{"formula": "ordered GaSe0.5S0.5", "sg": "P3m1", "case": "(0001)-oriented surface", "xc": "band alignment in G0W0 (on r2SCAN's bands)", "remark": "from the mean of two unlike faces", "ionisation energy by G0W0 [eV]": 5.99, "electron affinity by G0W0 at the most stable face [eV]": 3.97}
{"formula": "Hg4I7Br", "sg": "P-1", "case": "(001) surface", "xc": "band alignment in G0W0 (on r2SCAN's bands)", "ionisation energy by G0W0 [eV]": 7.37, "electron affinity by G0W0 at the most stable face [eV]": 4.85}
{"formula": "barium tin oxide Ba2Sn3O8", "sg": "C2/m", "case": "(100)-oriented surface, atoms: as cut", "xc": "G0W0 from r2SCAN, with the vacuum from r2SCAN", "ionisation energy by G0W0 [eV]": 3.51, "electron affinity by G0W0 [eV]": -0.92}
{"formula": "Sr3Ga2O6", "sg": "P21", "case": "(001) surface", "xc": "band alignment in G0W0 (on r2SCAN's bands)", "ionisation energy by G0W0 [eV]": 6.47, "electron affinity by G0W0 [eV]": 0.86}
{"formula": "Ba3Sr4O7", "sg": "R-3m", "case": "(01-114) surface, atoms: as cut", "xc": "band alignment in G0W0 (on r2SCAN's bands)", "ionisation energy by G0W0 [eV]": 5.46, "electron affinity by G0W0 [eV]": 0.78}
{"formula": "AgTaO3", "sg": "C2/m", "case": "(001) surface", "xc": "band alignment in G0W0 (on r2SCAN's bands)", "remark": "about 1.4 eV more on a face of like energy", "ionisation energy by G0W0 [eV]": 6.81, "electron affinity by G0W0 [eV]": 3.29}
{"formula": "Na3AsS3", "sg": "P213", "case": "(100)-oriented surface", "xc": "band alignment in G0W0 (on r2SCAN's bands)", "remark": "about 0.6 eV more on a face of like energy", "ionisation energy by G0W0 [eV]": 6.02, "electron affinity by G0W0 [eV]": 1.72, "margin for making oxygen at pH 7 by G0W0 [eV]": 0.76, "limiting margin for splitting neutral water by G0W0 at the most stable face [eV]": 0.76}
{"formula": "MgGeAs2", "sg": "I-42d", "case": "(110) surface", "xc": "band alignment in G0W0 (on r2SCAN's bands)", "ionisation energy by G0W0 [eV]": 5.84}
{"formula": "GeSe", "sg": "Cmcm", "case": "(010)-oriented surface", "xc": "band alignment in G0W0 (on r2SCAN's bands)", "remark": "the crystal distorts in a learned potential", "ionisation energy by G0W0 [eV]": 4.94, "electron affinity by G0W0 at the most stable face [eV]": 4.20, "measured": "GeSe (Pnma): electron affinity 4.27 eV (ionisation energy less the band gap); GeSe (orthorhombic (GeS-type, Pnma)): ionisation energy 5.47 eV (photoemission)"}
{"formula": "Zn2AlO2N", "sg": "Cmc21", "case": "(010) surface", "xc": "band alignment in G0W0 (on r2SCAN's bands)", "ionisation energy by G0W0 [eV]": 7.67, "electron affinity by G0W0 at the most stable face [eV]": 3.92}
{"formula": "spinel ZnGa2O4", "sg": "Fd-3m", "case": "(100) surface", "xc": "band alignment in G0W0 (on r2SCAN's bands)", "ionisation energy by G0W0 [eV]": 8.28, "electron affinity by G0W0 at the most stable face [eV]": 3.21}
{"formula": "SnZnAsP", "sg": "I212121", "case": "(001)-oriented surface", "xc": "band alignment in G0W0 (on r2SCAN's bands)", "ionisation energy by G0W0 [eV]": 5.73, "electron affinity by G0W0 at the most stable face [eV]": 4.53}